Computed values

According to r2SCAN, the (100) surface of B19 TiPd [Pmma] (11.5 Å film) (remark: doubtful: it includes the strain energy of another functional's geometry) has an E_surf of 1.89 J/m². According to vdW-DF-C09, the (110) surface of zinc-blende CdTe [F-43m] (11.7 Å film) has an ionization potential of 5.20 eV. When it is measured, the ionisation energy is 5.8 eV ((110) face). According to PBE, the (11-20) surface of MgCdZn2S4 [P3m1] (9.8 Å film) has a CBM depth below vacuum of 3.61 eV. According to PBE0@PBE, AlGaB₂N₄(112̄0) [P3m1] (d_slab = 7.2 Å) has a CBM depth below vacuum of 2.24 eV.